Calculated properties

With DFT-LDA, we obtain for Pb2CaWO6 (space group Fm-3m) (remark: doubtful) a hole mass (harmonic mean over directions) of 1.858 m_e.
With DFT (PBEsol), we obtain for VWO5 (space group Amm2) a formation energy of -2.2 eV per atom.
With DFT (PBE), we obtain for Cs2AgSbCl6 (space group P4/mmm) (at 6 GPa) a volume of 27 Å³ per atom. In the lab, Cs2AgSbCl6 (Fm-3m) at ambient pressure shows a volume of 30.32 Å³/atom (213 K, diffraction).
With DFT (PBEsol), we obtain for tetragonal TiVO₄ (space group P4̄2₁m) (-1% uniaxial strain along [001]) a volume of 10 Å³ per atom.
Calculations on tetragonal Rb₂NaBiF₆ (space group P4/mmm) with PET-MAD-S 1.6 (machine-learned potential) yield an elastic constant C44 of 9.27 GPa.
With PET-OMAD-S (machine-learned potential), we obtain for TaW3 (space group Pm-3n) (-1% biaxial strain in the (110) plane) an energy relative to the unstrained cell of 4.283 meV/atom and a mean in-plane stress, positive in tension of -4.279 GPa.
With DFT (PBE), we obtain for orthorhombic AuHgPb₈ (space group C222) (+3% biaxial strain in the (010) plane) a lattice constant a of 7.462 Å, a lattice constant b of 11.95 Å, a lattice constant c of 7.172 Å, a density of 10.67 g/cm³, a mean distance to the nearest neighbour of 3.040 Å and a shortest distance from Hg to its first shell of neighbours of 3.159 Å.
With HSE06@PBE, we obtain for cubic Ba₃SrO₄ (space group Pm3̄m) a theoretical smallest direct gap of 3.626 eV.